First-principles data

HSE06 gives Co3Ir2Si5 (C2/m) a density of states within about 0.2 eV of the Fermi level of 0.308 states/eV per atom.
PET-MAD-S 1.6 (machine-learned potential) predicts that Hf4CN3 (Cmmm) has a formation energy of -1.77 eV/atom.
HSE06 gives Sn3Si3N8 (Pm) a theoretical smallest direct gap of 2.902 eV and a median energy of the optical transitions of 9.459 eV.
LDA gives O6Rh2Sr (P-31m) a largest spin moment on one atom of 0.000 μB.
LDA predicts that hexagonal boron nitride (-3% isotropic strain within the (0001) plane) has a mean electron effective mass of 0.48 m_e.
rVV10 predicts that Rn (Fm-3m) (started as R-3m) has a shear modulus (Hill average) of 3.26 GPa, a Young's modulus (Hill average) of 8.41 GPa, an elastic constant C11 of 9.07 GPa, an elastic constant C12 of 5.50 GPa and an elastic constant C44 of 4.86 GPa.
HSE06 gives Ba2O4Zr (I4/mmm) (keeping the Ba2AlO4 lattice) an elastic constant C33 of 336.9 GPa, an elastic constant C44 of 31.27 GPa and a Poisson's ratio (Hill average) of 0.356.
HSE06 predicts that NNiV3 (Pm-3m) has a lowest optical phonon at the zone centre (negative if imaginary) of 145.1 cm⁻¹.
evGW0@PBEsol predicts that KFeAlH6 (P312) (on the lattice of KOsAlH6) has a theoretical band gap of 2.22 eV.
rev-vdW-DF2 gives TiSn3TeS7 (Pm) (on the lattice of ZrSn3TeS7) a density of states within about 0.4 eV of the Fermi level of 0.193 states/eV per atom.
HSE06 predicts that HgMg2S4Zn (R3m) has a formation energy of -1.04 eV/atom.
PBEsol gives Al4In2PSb5 (Cm) a formation energy of -0.12 eV/atom.
MACE-MPA-0 (machine-learned potential) gives SnZnSSe (P2/m) a lowest optical phonon at the zone centre (negative if imaginary) of -69.34 cm⁻¹.
PBEsol+D3(BJ) predicts that CsGaHg2Te4 (I222) (remark: doubtful: it relaxed to a cell whose proportions differ from the given one's by over 8%) has a theoretical band gap of 0.45 eV.
r2SCAN gives ZnTe (P6422) a volume of 25.9 Å³/atom. In the lab, ZnTe (F-43m) shows a volume of 28.22 Å³/atom (diffraction).
HSE06+D3(BJ) gives PSiTe2Ti2 (P-4m2) a lowest optical phonon at the zone centre (negative if imaginary) of 84.47 cm⁻¹.
r2SCAN gives AuPd12Sn3 (P4/mmm) (remark: doubtful: it includes the strain energy of another functional's geometry) a formation energy of -0.37 eV/atom.
r2SCAN gives Au3Zn (Immm) a volume of 16.7 Å³/atom. When Au3Zn (Cmce) is measured, the volume is 16.26 Å³/atom (diffraction).
r2SCAN predicts that AgCa2Ga4Pd3 (P-4m2) (+0.5% isotropic strain within the (001) plane) (remark: doubtful) has an energy relative to the unstrained cell of 0.086 meV/atom.
HSE06 gives MoRh (Pmma) a density of states within about 0.4 eV of the Fermi level of 0.486 states/eV per atom.
PBEsol gives Sr3Tl (P4/mmm) a mean Fermi velocity of 3.116 10⁵ m/s, a shear modulus (Hill average) of 11.94 GPa, a Young's modulus (Hill average) of 29.36 GPa, an elastic constant C11 of 37.42 GPa, an elastic constant C12 of 6.87 GPa and an elastic constant C13 of 12.72 GPa.
r2SCAN gives Ti2Ni6B (Fm-3m) a reflectance at 589 nm of 58.75 %, a refractive index at 589 nm of 5.006, an extinction coefficient at 589 nm of 3.531, a refractive index at 193 nm of 1.299 and an extinction coefficient at 193 nm of 2.057.
WC predicts that AgCNi2Ru (P4/mmm) (keeping the MgRuNi2C lattice) has a theoretical band gap of 0.00 eV.
r2SCAN predicts that Y2Pt4ZnGa3 (P-4m2) has a lattice constant a of 4.069 Å, a lattice constant c of 10.99 Å, a density of 11.25 g/cm³ and a mean distance to the nearest neighbour of 2.615 Å.
PET-OMat-S (machine-learned potential) predicts that AgBi4Cu2 (R-3m) has a lowest optical phonon at the zone centre (negative if imaginary) of 39.05 cm⁻¹.
PBEsol predicts that AlBiSeTe3Zn (P1) has a mean electron effective mass of 0.28 m_e.
SevenNet-l3i5 (machine-learned potential) gives AlMoCo10 (R-3) a bulk modulus of 204 GPa.
MACE-MPA-0 (machine-learned potential) gives Ge6Se5Te (C2/m) (ε_[010] = +0.5%, uniaxial) a volume of 23.8 Å³/atom.
MACE-MPA-0 (machine-learned potential) gives ZnFeCr3AlSe8 (R3m) (remark: not the ground state) a shear modulus (Hill average) of 27.59 GPa, a Young's modulus (Hill average) of 72.72 GPa, an elastic constant C11 of 108.3 GPa, an elastic constant C12 of 49.83 GPa, an elastic constant C13 of 43.43 GPa and an elastic constant C33 of 108.9 GPa.
HSE06+D3 gives C12H12N2Te2 (P-1) (at 3 GPa) a theoretical band gap of 1.97 eV.
MACE-MPA-0 (machine-learned potential) predicts that Ga2AsSb (R3m) (-1% biaxial strain in the (10-10) plane) has a volume of 26.4 Å³/atom.
mTASK gives hexagonal molybdenum disilicide (ε_[11-20] = -1%, uniaxial) an onset of strong absorption (10 per μm) of 1.554 eV, a reflectance at 589 nm of 52.57 %, a refractive index at 589 nm of 5.803, an extinction coefficient at 589 nm of 1.631, a refractive index at 193 nm of 3.119 and an extinction coefficient at 193 nm of 3.461. When unstrained MoSi2 (C11b, I4/mmm) is measured, the refractive index is 4.744 (single crystal, at 619.9 nm, in the basal plane, ellipsometry).